{"formula": "chalcopyrite CdGeP2", "sg": "I-42d", "case": "I-42d order", "experiment": "CdGeP2 (chalcopyrite, I-42d): a = 5.74, c = 10.776 Å (298 K), density = 4.48 g/cm³", "xc": "PBEsol", "lattice parameter a [Å]": 5.716, "c [Å]": 10.84, "density ρ [g/cm³]": 4.632, "average distance from each atom to its closest neighbor [Å]": 2.386}
{"formula": "chalcopyrite MgSiP2", "sg": "I-42d", "experiment": "a = 5.72, c = 10.11 Å, density = 2.296 g/cm³ (chalcopyrite, X-ray)", "xc": "HSE06", "lattice parameter a [Å]": 5.711, "c [Å]": 10.16, "density ρ [g/cm³]": 2.290, "average distance from each atom to its closest neighbor [Å]": 2.320, "shortest Si–X distance (X in the first shell) [Å]": 2.247, "maximum first-shell bond length around silicon [Å]": 2.247}
{"formula": "CoNi₅Si₆ (cobalt nickel silicide)", "sg": "No. 25", "xc": "PBEsol", "lattice parameter a [Å]": 2.953, "b [Å]": 3.257, "c [Å]": 14.02, "density ρ [g/cm³]": 6.417, "average distance from each atom to its closest neighbor [Å]": 2.315}
{"formula": "L12-ordered Au₃Cu", "case": "biaxial ε_∥ = -1%, (111) plane", "experiment": "unstrained Au3Cu (Pm-3m): a = 3.98 Å (diffraction)", "xc": "r2SCAN", "lattice parameter a [Å]": 4.005, "density ρ [g/cm³]": 16.92, "average distance from each atom to its closest neighbor [Å]": 2.810, "shortest Cu–X distance (X in the first shell) [Å]": 2.810, "maximum first-shell bond length around copper [Å]": 2.854, "lattice strain Δd/d_0 of the (111) planes [%]": 1.357}
{"formula": "C₃H₃BrN₂S₃", "sg": "No. 11", "case": "biaxial ε_∥ = -0.5%, (001) plane", "xc": "r²SCAN+D3(BJ)", "lattice parameter a [Å]": 6.994, "b [Å]": 6.769, "c [Å]": 8.313, "density ρ [g/cm³]": 2.083, "average distance from each atom to its closest neighbor [Å]": 1.379, "shortest S–X distance (X in the first shell) [Å]": 1.635}
{"formula": "C₅H₆O₂", "sg": "No. 14", "experiment": "a = 9.1 Å (single crystal, 163 K, single-crystal X-ray diffraction, on the paper's own axes)", "xc": "r²SCAN+D3(BJ)", "lattice parameter a [Å]": 8.854, "b [Å]": 10.70, "c [Å]": 11.22, "density ρ [g/cm³]": 1.470, "average distance from each atom to its closest neighbor [Å]": 1.116, "β angle of the conventional unit cell [degrees]": 123.5}
{"formula": "Mo-Ru-Al compound MoRu₂Al₆", "sg": "No. 69", "case": "biaxial ε_∥ = -1%, (001) plane", "xc": "r2SCAN", "lattice parameter a [Å]": 4.439, "b [Å]": 8.371, "c [Å]": 13.60, "density ρ [g/cm³]": 6.047, "average distance from each atom to its closest neighbor [Å]": 2.576, "shortest Mo–X distance (X in the first shell) [Å]": 2.594}
{"formula": "HoAl2", "sg": "Fd-3m", "experiment": "a = 7.81 Å, density = 6.095 g/cm³ (X-ray density)", "xc": "PBEsol", "remark": "not the ground state", "lattice parameter a [Å]": 7.766, "density ρ [g/cm³]": 6.210, "average distance from each atom to its closest neighbor [Å]": 2.903}
{"formula": "Bi₂S₃ (bismuth sulfide)", "sg": "No. 56", "case": "biaxial ε_∥ = +1.6%, (001) plane", "experiment": "unstrained Bi2S3 (Pnma): density = 6.73 g/cm³", "xc": "r2SCAN", "lattice parameter a [Å]": 5.709, "b [Å]": 16.01, "c [Å]": 6.605, "density ρ [g/cm³]": 5.657, "average distance from each atom to its closest neighbor [Å]": 2.588, "shortest Bi–X distance (X in the first shell) [Å]": 2.573}
{"formula": "Mg₂CuGaSe₄ (magnesium copper gallium selenide)", "sg": "No. 82", "case": "at 2 GPa", "xc": "HSE06", "lattice parameter a [Å]": 5.723, "c [Å]": 11.43, "density ρ [g/cm³]": 4.418, "average distance from each atom to its closest neighbor [Å]": 2.442, "shortest Mg–X distance (X in the first shell) [Å]": 2.533, "maximum first-shell bond length around magnesium [Å]": 2.551}
{"formula": "Yb₂Eu₂Bi₂O (ytterbium europium bismuth oxide)", "sg": "No. 139", "case": "biaxial ε_∥ = +4.5%, (001) plane", "xc": "PBEsol", "lattice parameter a [Å]": 4.871, "c [Å]": 16.18, "density ρ [g/cm³]": 9.377, "average distance from each atom to its closest neighbor [Å]": 2.717, "shortest Bi–X distance (X in the first shell) [Å]": 3.282, "maximum first-shell bond length around bismuth [Å]": 3.465}
{"formula": "Ge3Si2C", "sg": "Cm", "case": "-1% biaxial strain in the (001) plane", "xc": "r2SCAN", "lattice parameter a [Å]": 12.15, "b [Å]": 3.591, "c [Å]": 5.249, "density ρ [g/cm³]": 4.573, "average distance from each atom to its closest neighbor [Å]": 2.129, "shortest C–X distance (X in the first shell) [Å]": 2.008}